Computed values

CoRhPt4 (Cmmm, no. 65), SL with (m, n) = (1, 1)
functional: DFT-r2SCAN
net magnetic moment: 0.68 μB/atom

Ti2Pt2CuPdAu2 (P-4m2, no. 115), SL with (m, n) = (2, 2)
functional: EAM (force field)
volume: 15.7 Å³/atom

CoSe, two-dimensional crystal, bilayer, 0° twist, Se at the hollow site
functional: HSEsol
work function: 4.61 eV

AgAl2S3Br (Cm, no. 8)
functional: PET-OMAD-S (machine-learned potential)
volume: 23.1 Å³/atom

NiHgGa (P42/mmc, no. 131)
functional: SCAN+rVV10
volume: 16.9 Å³/atom

C15 TiCr2
functional: MS-B86bl
volume: 13.1 Å³/atom
experimental value: TiCr2 (P63/mmc): volume = 14.05 Å³/atom (diffraction)

MoWCoNi (P4/mmm, no. 123), SL with (m, n) = (2, 2)
functional: DFT-r2SCAN
density of states within about 0.4 eV of the Fermi level: 0.666 states/eV per atom
spin polarisation near the Fermi level: 24.41 %
largest spin moment on one atom: 1.368 μB

HfInN2 (P4/mmm, no. 123), SL with (m, n) = (1, 1)
functional: DFT-PBEsol
calculated band gap: 0.00 eV

1T-MnSe2
functional: r²SCAN+rVV10
density: 5.640 g/cm³
mean distance to the nearest neighbour: 2.489 Å
lattice constant a: 3.577 Å
lattice constant c: 5.655 Å
mean distance from Se to its 3 nearest neighbours: 2.489 Å

TaAl2 (Pnma, no. 62)
functional: sX-LDA
density of states within about 0.4 eV of the Fermi level: 0.344 states/eV per atom

Gd4BiSbO4 (P4/mmm), 1 + 1 superlattice
functional: DFT-PBEsol
density: 8.536 g/cm³
mean distance to the nearest neighbour: 2.490 Å
lattice constant a: 3.856 Å
lattice constant c: 13.40 Å
mean distance from Bi to its 20 nearest neighbours: 3.760 Å
mean distance from Sb to its 20 nearest neighbours: 3.681 Å

La2PdPtGe4 (C2/m, no. 12), SL with (m, n) = (2, 2)
functional: DFT-r2SCAN
formation energy: -0.96 eV/atom

TaMoVCrC2 (Pm, no. 6), SL with (m, n) = (1, 1)
functional: DFT-HSE06
density of states within about 0.4 eV of the Fermi level: 0.466 states/eV per atom

Cu5Pt5InPb (Pmmm), 1 + 1 superlattice
functional: SOGGA
calculated band gap: 0.00 eV

LaPdAl2 (Cmcm, no. 63)
functional: PET-MAD-S 1.6 (machine-learned potential)
formation energy: -0.80 eV/atom

InSnCu2 (P-6m2, no. 187), SL with (m, n) = (1, 1)
functional: DFT-HSE06
formation energy: -0.01 eV/atom

HfPdNiGa (F-43m, no. 216)
functional: OFR2
formation energy: -0.61 eV/atom

VSi2 (I4/mmm, no. 139)
functional: LDA+SOC
density of states within about 0.4 eV of the Fermi level: 0.431 states/eV per atom

Pb2CdSnSe2S2 (Pm, no. 6), SL with (m, n) = (1, 1)
functional: DFT-r2SCAN
volume: 25.8 Å³/atom

NbWB4 (R-3m), 2 + 2 superlattice
functional: MACE-MPA-0 (machine-learned potential)
formation energy: -0.49 eV/atom

Zr6CN2 (P-31m, no. 162)
functional: DFT-HSE06
density of states within about 0.4 eV of the Fermi level: 0.608 states/eV per atom

AlGaTe2 (P4/mmm), 3 + 3 superlattice
functional: DFT-PBEsol
density of states within about 0.4 eV of the Fermi level: 0.418 states/eV per atom

TiNiPt2Al2 (Amm2, no. 38)
functional: PET-OMat-S (machine-learned potential)
bulk modulus: 167 GPa

MnCoFe2Al8 (P4/mmm), 1 + 1 superlattice
functional: PBEsol+DMFT
largest lasting moment of a d shell in the paramagnet: 0.992 μB
largest instantaneous moment of a d shell: 2.054 μB
mass enhancement of the quasiparticles: 1.969

CaPbP2 (I-42d, no. 122)
functional: PBE0
calculated band gap: 2.08 eV

ZrRu2Ge2 (I4/mmm, no. 139)
functional: PET-OMAD-S (machine-learned potential)
shear modulus (Hill average): 50.01 GPa
Young's modulus (Hill average): 136.8 GPa
elastic constant C11: 227.7 GPa
elastic constant C12: 131.9 GPa
elastic constant C13: 144.3 GPa
elastic constant C33: 256.8 GPa

Ba2Sr2AgAuO4F2 (C2/m), 4 + 4 superlattice
functional: mBJ
calculated band gap: 3.55 eV

HfSSe, two-dimensional crystal, double layer, interlayer rotation 180°, Se at the S top site
functional: PBE0@PBE
remark: doubtful
ionization energy: 6.56 eV

MnRuAs2P2 (P2, no. 3), SL with (m, n) = (2, 2)
functional: DFT-r2SCAN
density: 6.455 g/cm³
mean distance to the nearest neighbour: 2.344 Å
lattice constant a: 5.186 Å
lattice constant b: 6.046 Å
lattice constant c: 6.035 Å
β of the conventional cell: 90.57 °

Zn4S2TeSe (I-4, no. 82), SL with (m, n) = (1, 1)
functional: DFT-HSE06
density: 4.850 g/cm³
mean distance to the nearest neighbour: 2.411 Å
lattice constant a: 5.677 Å
lattice constant c: 11.31 Å
mean distance from Se to its 4 nearest neighbours: 2.486 Å
mean distance from Te to its 4 nearest neighbours: 2.611 Å

V5Ru (Cmmm, no. 65)
functional: optB86b-vdW
density of states within about 0.4 eV of the Fermi level: 1.043 states/eV per atom

MoWNi6 (P4/mmm, no. 123), SL with (m, n) = (1, 1)
functional: MACE-MPA-0 (machine-learned potential)
shear modulus (Hill average): 77.11 GPa
Young's modulus (Hill average): 206.6 GPa
elastic constant C11: 331.6 GPa
elastic constant C12: 137.3 GPa
elastic constant C13: 184.3 GPa
elastic constant C33: 257.6 GPa